Simulation summary

We ran DFT-LDA on CuIn$_{2}$Bi (R3m, #160) ((0001) biaxial strain, ε$_{∥}$ = +2.4%, ε$_{⊥}$ = 0) and found that its density of states within about 0.2 eV of the Fermi level is 0.450 states/eV per atom and its mean Fermi velocity is 8.803 10⁵ m/s. We ran r2SCAN meta-GGA on MnFe$_{15}$ (Pm$\bar{3}$m, #221) (remark: doubtful: the run may have ended in a false, metastable or unconverged electronic or spin state) and found that its net moment is 2.74 μB per atom. When Mn$_{2}$CN$_{2}$O$_{2}$ (C2/m, #12) is calculated with HSE06 hybrid DFT, the net moment is 0.00 μB per atom. We ran r2SCAN meta-GGA on In$_{3}$Al$_{2}$GaN$_{5}$Sb (Cm, #8) (same cell size and shape as In$_{3}$Al$_{2}$GaN$_{5}$As) and found that its mean distance to the nearest neighbour is 2.035 Å and its mean distance from the Sb site to its 4 nearest neighbours is 2.571 Å. We ran HSE06 hybrid DFT on cubic barium zirconate and found that its calculated smallest direct gap is 4.984 eV. When it is measured, the smallest direct gap is 5.3 eV (cubic perovskite, Γ-Γ). We ran DFT (PBEsol) on MnCoNi$_{2}$ (Pmmm, #47) ((001) biaxial strain, ε$_{∥}$ = +1.5%, ε$_{⊥}$ = 0) and found that its mean distance to the nearest neighbour is 2.442 Å, its shortest distance from Ni to its first shell of neighbours is 2.414 Å and its longest distance from Ni to its first shell of neighbours is 2.526 Å. We ran r2SCAN meta-GGA on Sn$_{3}$C$_{4}$Si$_{3}$ (Imm2, #44) and found that its density of states within about 0.2 eV of the Fermi level is 0.199 states/eV per atom. When rocksalt aluminum nitride (ε_[110] = -3%, uniaxial) is calculated with SCAN+rVV10, the mean electron mass is 0.36 electron masses. When ytterbium oxychloride (R$\bar{3}$m, #166) (ε_[11$\bar{2}$0] = -3%, uniaxial) is calculated with r²SCAN+D3(BJ), the mean electron mass is 1.18 electron masses. When TiMnTe$_{4}$ (C2/m, #12) (at 2 GPa) is calculated with PBEsol+DMFT, the largest lasting moment of a d shell in the paramagnet is 3.316 μB and the largest instantaneous moment of a d shell is 3.513 μB. We ran PET-OMat-S (machine-learned potential) on Li2MoF6 (P312) and found that its volume is 11.9 Å³ per atom. In experiments on Li2MoF6 (P42/mnm), the volume is 11.21 Å³/atom (diffraction). When CaLaAuSSe$_{2}$ (Cmcm, #63) (at 6 GPa) is calculated with PET-OMat-S (machine-learned potential), the volume is 22.8 Å³ per atom. When Zr8Co2N (C2/m) is calculated with SevenNet-0 (machine-learned potential), the energy of formation is -0.45 eV per atom. We ran PBEsol+DMFT on hcp cobalt (ε_[1$\bar{1}$00] = -0.8%, uniaxial) and found that its calculated band gap is 0.00 eV. When unstrained Co (P63/mmc) is measured, the band gap is 0 eV (a metal, no gap). We ran PET-OMat-S (machine-learned potential) on ZrSnPt$_{2}$S$_{8}$ (C2/m, #12) and found that its volume is 22.3 Å³ per atom. When ZnHgSi$_{2}$P$_{4}$ (I$\bar{4}$, #82) is calculated with HISS, the calculated smallest direct gap is 2.498 eV and the hole mass (harmonic mean over directions) is 0.555 m_e. When Ta$_{4}$Ru$_{2}$NiAl$_{9}$ (P4mm, #99) ((001) biaxial strain, ε$_{∥}$ = -4.5%, ε$_{⊥}$ = 0) is calculated with r2SCAN meta-GGA, the density of states within about 0.4 eV of the Fermi level is 0.577 states/eV per atom, the energy relative to the unstrained cell is 79.84 meV/atom and the mean in-plane stress, positive in tension is -21.09 GPa. We ran EAM (force field) on CoAg$_{4}$Cu$_{5}$ (P3m1, #156) and found that its bulk modulus is 116 GPa. When SrCaZnP$_{2}$ (Cmc2$_{1}$, #36) is calculated with AM05, the energy of formation is -1.03 eV per atom. We ran DFT-LDA on B2 RuAl (Pm-3m) and found that its density of states within about 0.2 eV of the Fermi level is 0.755 states/eV per atom and its mean Fermi velocity is 5.811 10⁵ m/s. We ran DFT-LDA on CdI2-type vanadium ditelluride (uniaxially strained by +1% along [0001], zero transverse strain) and found that its calculated band gap is 0.00 eV. We ran r²SCAN+rVV10 on TiZrS2Se2 (P-3m1) and found that its elastic constant C33 is 40.25 GPa, its elastic constant C44 is 12.13 GPa and its Poisson's ratio (Hill average) is 0.219. When Zn$_{5}$SeTe$_{4}$ (I$\bar{4}$, #82) (same cell size and shape as Zn$_{5}$STe$_{4}$) is calculated with evGW0@r²SCAN, the onset of strong absorption (10 per μm) is 3.662 eV, the reflectance at 589 nm is 22.46 %, the refractive index at 589 nm is 2.802, the extinction coefficient at 589 nm is 0.000, the refractive index at 193 nm is 2.037 and the extinction coefficient at 193 nm is 2.563. We ran DFT (PBEsol) on BaSr$_{2}$Ti$_{3}$O$_{9}$ (P$\bar{3}$m1, #164) (+0.8% biaxial strain parallel to (0001)) and found that its hole mass (harmonic mean over directions) is 1.205 m_e, its energy relative to the unstrained cell is 1.624 meV/atom and its mean in-plane stress, positive in tension is 2.966 GPa.